- CaLa2SnO6 (R-3): HSE06 hybrid DFT average volume per atom 14.5 Å³ per atom
- Sc2Cu2Sr3O5S2 (I4/mmm, tetragonal): r2SCAN meta-GGA average volume per atom 15.3 Å³ per atom [lab value: volume = 15.42 Å³/atom (diffraction)]
- Al4CdSb4S (R3m, rhombohedral): r2SCAN+rVV10 average volume per atom 28.4 Å³ per atom
- Fe5B3 (I4/mcm, tetragonal): r2SCAN meta-GGA average volume per atom 9.0 Å³ per atom
- Hf2AlSi2 (Pbam): r2SCAN meta-GGA average volume per atom 16.7 Å³ per atom
- RbCrF5 (Pmc21): r2SCAN+U average volume per atom 15.4 Å³ per atom
- Ba3V2O8 (R-3m): r2SCAN+rVV10 average volume per atom 15.6 Å³ per atom [lab value: volume = 15.70 Å³/atom (diffraction)]
- MgBe2Se3 (Cmc21): r2SCAN meta-GGA average volume per atom 19.9 Å³ per atom
- RbSrCO3F (P-6m2, hexagonal): r2SCAN meta-GGA average volume per atom 16.6 Å³ per atom [lab value: volume = 16.65 Å³/atom (293 K, diffraction)]
- Zr3CrS6 (R-3, rhombohedral): r2SCAN meta-GGA average volume per atom 20.5 Å³ per atom
- TeSeO4 (Ima2): r2SCAN meta-GGA average volume per atom 15.7 Å³ per atom [lab value: TeSeO4 (P1): volume = 15.14 Å³/atom (diffraction)]
- CoCs2SiO4 (Cmc21, orthorhombic): r2SCAN+U average volume per atom 18.6 Å³ per atom [lab value: volume = 18.46 Å³/atom (diffraction)]